DFT results

According to Stillinger-Weber (force field), CdZn3Se4 (space group R3m) (remark: without LO-TO splitting) has an ω$_{max}$(Γ) of 329 cm⁻¹. At the vdW-DF-cx level, ZrTaSnS6 (space group P3m1) (remark: doubtful: it includes the strain energy of another functional's geometry) shows a ΔE$_f$ of -1.11 eV per atom. At the LDA level, intermetallic Ag$_5$Sn (space group R32) shows an atomic volume of 17.0 Å³/atom. According to RS-DDH, ordered Rb0.5K0.5TlBr0.5Cl1.5 (space group Pm) has a calculated bandgap of 5.65 eV. According to PBEsol, ZnAu2Al (space group P4/mmm) has a lowest zone-centre optic mode frequency (negative when imaginary) of 25.03 cm⁻¹. At the PET-MAD-S 1.6+D3(BJ) (machine-learned potential) level, indium gallium phosphide (InGa$_2$P$_3$) (space group P3m1) (+1.6% biaxial strain in the (0001) plane, other dimensions held) shows a strain-induced change in total energy of 6.155 meV/atom and an average in-plane stress (tensile positive) of 2.742 GPa. At the rVV10 level, 3R-niobium disulphide shows an atomic volume of 20.0 Å³/atom. Experimentally, MoB2 (P6/mmm) has a volume of 8.36 Å³/atom (diffraction). According to r2SCAN, alpha-MoB2 (space group P6/mmm) has an atomic volume of 8.7 Å³/atom.